{"compound": "yttrium thallium telluride (YTlTe2)", "space_group": "C2/m", "method": "GGA-PBEsol", "bulk modulus B [GPa]": 36}
{"compound": "Au2KCs3AsP", "space_group": "Pm", "method": "GGA-PBEsol", "bulk modulus B [GPa]": 19}
{"compound": "ZnIn2SnP4", "space_group": "I-42m", "method": "GGA-PBEsol", "bulk modulus B [GPa]": 70}
{"compound": "cesium copper selenide (CsCuSe)", "space_group": "Cmcm", "method": "LDA", "bulk modulus B [GPa]": 20}
{"compound": "VNb", "space_group": "Fd-3m", "lab value": "VNb (alloy, Im-3m): bulk modulus 153.8 GPa (from elastic constants measured by in-situ neutron diffraction)", "method": "BEEF-vdW", "bulk modulus B [GPa]": 171}
{"compound": "lithium zinc gallium sulfide (LiZn2GaS4)", "space_group": "I-42m", "method": "GGA-PBEsol", "bulk modulus B [GPa]": 63}
{"compound": "intermetallic Sr2BaIn", "space_group": "P4mm", "method": "HSE06", "bulk modulus B [GPa]": 15}
{"compound": "intermetallic ZrVRu2", "space_group": "P4/mmm", "method": "GGA-PBEsol", "bulk modulus B [GPa]": 225}
{"compound": "Al2S2Se", "space_group": "Cc", "method": "GGA-PBEsol", "bulk modulus B [GPa]": 31}
{"compound": "SbAs3S2Se4", "space_group": "Cm", "method": "rVV10", "bulk modulus B [GPa]": 29}
{"compound": "barium rhodium tantalum oxide (Ba2RhTaO6)", "space_group": "Fm-3m", "method": "LDA", "bulk modulus B [GPa]": 202}
{"compound": "intermetallic TaAgPd", "space_group": "Ama2", "method": "GGA-PBEsol", "bulk modulus B [GPa]": 202}
{"compound": "hafnium titanium aluminum carbide (Hf2TiAlC4)", "space_group": "Pmmm", "method": "PET-OMAD-S (machine-learned potential)", "bulk modulus B [GPa]": 230}
{"compound": "Nb4C3N", "space_group": "Fmm2", "method": "GGA-PBEsol", "bulk modulus B [GPa]": 298}
{"compound": "titanium indium sulfide (Ti2InS)", "space_group": "R3m", "method": "SevenNet-l3i5 (machine-learned potential)", "bulk modulus B [GPa]": 84}
{"compound": "calcium lead fluoride (Ca3PbF8)", "space_group": "Pm-3m", "method": "GGA-PBEsol", "bulk modulus B [GPa]": 84}
{"compound": "TlCl2Br", "space_group": "Cm", "method": "rVV10", "bulk modulus B [GPa]": 14}
{"compound": "lanthanum indium gold oxide (LaIn2AuO6)", "space_group": "P-1", "method": "HSE06", "bulk modulus B [GPa]": 130}
{"compound": "Au2SiS3", "space_group": "Cc", "method": "GGA-PBEsol", "bulk modulus B [GPa]": 20}
{"compound": "BaSrPd4Sn4", "space_group": "P-1", "method": "PET-OMAD-S (machine-learned potential)", "bulk modulus B [GPa]": 62}
{"compound": "ordered InBr0.6I0.4", "space_group": "C2/m", "method": "PET-OMAD-S (machine-learned potential)", "bulk modulus B [GPa]": 16}
{"compound": "intermetallic MoCu2Al", "space_group": "P2/m", "method": "SevenNet-l3i5 (machine-learned potential)", "bulk modulus B [GPa]": 145}
{"compound": "BaPt4Cd", "space_group": "F-43m", "method": "PET-OMat-S (machine-learned potential)", "bulk modulus B [GPa]": 120}
{"compound": "rubidium cadmium phosphide (Rb4CdP2)", "space_group": "R-3m", "method": "GGA-PBEsol", "bulk modulus B [GPa]": 16}